antifluorite K2Se in Fm-3m; PBEsol; volume per atom: 36.4 Å³ per atom; vs measured: volume 37.69 Å³/atom (diffraction)
zinc-blende CdS in F-43m, -1% biaxial strain in the (111) plane; revPBE+D3(BJ); volume per atom: 24.4 Å³ per atom; vs measured: unstrained CdS (F-43m): volume 24.81 Å³/atom (diffraction)
nickeline (NiAs) in P63/mmc, -0.75% uniaxial strain along [0001]; CHGNet 0.3.0 (machine-learned potential); volume per atom: 14.3 Å³ per atom; vs measured: unstrained NiAs (P63/mmc): volume 14.07 Å³/atom (diffraction)
SnPbSe2 in R-3m; PBEsol; volume per atom: 27.4 Å³ per atom